First-principles data

## wolframite-type WMgO₄, (001) surface plane, 4.9 Å thin film
HSE06@PBE results
electron affinity: 2.63 eV

## monoclinic MnMgS₂ (Cm), (010) surface plane, 3.6 Å thin film
DFT-HSE06 results
remark: not the ground state
electron affinity: 3.19 eV

## BN (P-6m2), sheet, 4 layers
HSE06@PBE results
remark: doubtful
electron affinity: 1.00 eV
experiment: BN (cubic, F-43m): electron affinity -0.3 eV

## vacancy-ordered double perovskite Rb2SnBr6 (Fm-3m), (111) surface, 18.4 Å film
PW91 results
electron affinity: 4.87 eV

## HgZn4S5 (R3m), (11-20) surface, 7.7 Å film
PBEsol+D3(BJ) results
electron affinity: 3.87 eV

## GeBiSbTe4 (R3m), sheet, 1 layer
rev-vdW-DF2 results
remark: doubtful
electron affinity: 4.99 eV

## alpha-GeSe, ultrathin sheet, 3-layer stack
rev-vdW-DF2 results
electron affinity: 3.85 eV
experiment: GeSe (Pnma): electron affinity 4.27 eV (ionisation energy less the band gap)

## rhombohedral Sb₂Te₃ (R3̄m), ultrathin sheet, 2-layer stack
PBE+D3(BJ) results
electron affinity: 4.24 eV

## GaAl4Sb5 (Imm2), (100) surface, 8.7 Å film
DFT-PBEsol results
electron affinity: 4.20 eV

## rhombohedral CdCl₂ (R3̄m), ultrathin sheet, 2-layer stack
rVV10 results
electron affinity: 4.65 eV

## Al6As5P (Cm), (010) surface, 18.1 Å film
DFT-r2SCAN results
electron affinity: 4.32 eV

## zinc-blende BP (F-43m), (110) surface, 6.4 Å film
LAK results
electron affinity: 5.00 eV